DFT results

GeBi2Sb2Te7 (space group P3m1) by rVV10 (remark: without LO-TO splitting) -> highest zone-center phonon 154 cm⁻¹
TiGe (space group F-43m) by rev-vdW-DF2 (remark: without LO-TO splitting) -> highest zone-center phonon 247 cm⁻¹
YInP2 (space group P4/mmm) by rVV10 (remark: without LO-TO splitting) -> highest zone-center phonon 258 cm⁻¹
Cu1 O2 Pb1 (space group P4/mmm) by MACE-MPA-0 (machine-learned potential) (remark: without LO-TO splitting) -> highest zone-center phonon 453 cm⁻¹
TiO2 (space group P3221) by PBE (remark: without LO-TO splitting) -> highest zone-center phonon 953 cm⁻¹; vs experiment: TiO2 (rutile, P42/mnm): highest zone-centre phonon 826 cm⁻¹ (Raman-active B2g mode)
B2 AuZn (space group Pm-3m) by PBEsol (remark: without LO-TO splitting) -> highest zone-center phonon 143 cm⁻¹
Ga1 Li1 Mo2 O8 (space group P1̄), biaxially strained by -1.2% in the (010) plane by r2SCAN (remark: without LO-TO splitting) -> highest zone-center phonon 997 cm⁻¹
tetragonal WSi2 (space group I4/mmm), -1.5% biaxial strain in the (100) plane, other dimensions held by PBEsol (remark: without LO-TO splitting) -> highest zone-center phonon 477 cm⁻¹; vs experiment: WSi2 (I4/mmm): highest zone-centre phonon 450 cm⁻¹ (film, Raman scattering)
In1 Sb1 Se2 Te1, sheet by PBEsol (remark: without LO-TO splitting) -> highest zone-center phonon 194 cm⁻¹
rock salt LaAs (space group Fm3̄m) by LDA (remark: without LO-TO splitting) -> highest zone-center phonon 134 cm⁻¹
hexagonal close-packed Ni, uniaxial [11̄00] strain of +1.6% by MEAM (force field) (remark: without LO-TO splitting) -> highest zone-center phonon 308 cm⁻¹
Ni1 Pt1 Si2 Zr1 (space group I4̄m2) by MACE-MPA-0 (machine-learned potential) (remark: without LO-TO splitting) -> highest zone-center phonon 471 cm⁻¹